First-principles data

formula & space group & case & theory & remark & result & experiment \\
\hline
K2NbCl6 & #164 & neutral interstitial Nb (Nb_i), supercell size: 27 atoms, reference: pure elements & optB88-vdW & doubtful: it includes the strain energy of another functional's geometry & formation energy 0.4 eV & - \\
CoMoP2 & #194 & (10-10) face, thickness t = 14.2 Å & HSE06 & - & density of states N(E) averaged over approximately EF ± 0.2 eV 0.379 states/eV per atom & - \\
BaMgBiF & #129 & substitutional Cl on the F site (ClF), substituted fraction x = 1/8 & CAM-B3LYP & - & calculated max. energy gap near EF 4.393 eV; calculated gap between the highest occupied and lowest unoccupied levels 4.393 eV & undoped BaMgBiF (LaOAgS-type (1111) tetragonal, P4/nmm): band gap 0.9 eV (powder, diffuse reflectance) \\
BaMg2Bi2 & #139 & (101) face, thickness t = 4.4 Å & PET-OMAD-S (machine-learned potential) & - & surface energy per unit area 0.5 J/m^2 & - \\
TaSb & #198 & - & PBEsol & - & bulk elastic modulus 160 GPa & - \\
Ba5Pd2Bi & #69 & neutral antisite Bi on the Pd sublattice (BiPd), supercell size: 32 atoms, reference: pure elements & HSE06 & doubtful: it includes the strain energy of another functional's geometry & formation energy -1.2 eV & - \\
Mg2ScNbO6 & #146 & substitutional Cl on the O site (ClO) (site 1 of 2), substituted fraction x = 1/24 & r2SCAN & - & total spin moment per cell 1 μB; maximum atom-resolved spin moment 0.476 μB & - \\
KP2BiSe6 & P21 & neutral Se vacancy (site 6 of 6), 40-atom cell, from the pure elements & MS1 & doubtful: it includes the strain energy of another functional's geometry & formation energy 0.9 eV & - \\